DFT results

Sn8Ge7Si (P3m1) was studied in r2SCAN, where its volume equals 28.7 Å³/atom.

Sr2FeWO6 (Fm-3m) (spins alternating (111) planes) was studied in PBEsol, where its volume equals 11.5 Å³/atom. Experiment gives Sr2FeWO6 (P21/c) a volume of 12.57 Å³/atom (diffraction).

Within PBEsol, Co$_6$SiSb (P4/mmm) (under uniaxial strain of -2.25% in the [001] direction) is found to have a volume of 11.1 Å³/atom.

Within MACE-MPA-0 (machine-learned potential), Y$_6$Ir$_4$AgAu (I4/mmm) is found to have a volume of 21.5 Å³/atom.

Within r2SCAN, Mg$_2$TaN$_3$ (C2/c) (under uniaxial strain of -1.5% in the [010] direction) is found to have a volume of 12.2 Å³/atom.

GdCu2O4 (I41/a) was studied in HISS, where its volume equals 11.1 Å³/atom.

BaBiO3 (Pm-3m) (at 16 GPa) was studied in PBEsol, where its volume equals 14.9 Å³/atom. When BaBiO3 (C2/m) at ambient pressure is measured, the volume is 16.51 Å³/atom (diffraction).

Within MACE-MPA-0 (machine-learned potential), YSc3BN5 (Imm2) is found to have a volume of 11.9 Å³/atom.

C$_4$H$_5$N$_3$O$_2$ (P1) (at 1 GPa) was studied in r²SCAN+D3(BJ), where its volume equals 8.8 Å³/atom. Measurements on C4H5N3O2 (P1) at ambient pressure find a volume of 9.69 Å³/atom (105 K, diffraction).

In$_3$GaPAs$_3$ (Cm) (-2% (001) biaxial strain) was studied in SevenNet-0 (machine-learned potential), where its volume equals 26.7 Å³/atom.

Within HSE06, Cu$_2$SnTe$_3$ (Imm2) is found to have a volume of 29.0 Å³/atom.

Within PBEsol, YC (P63/mmc) is found to have a volume of 16.2 Å³/atom.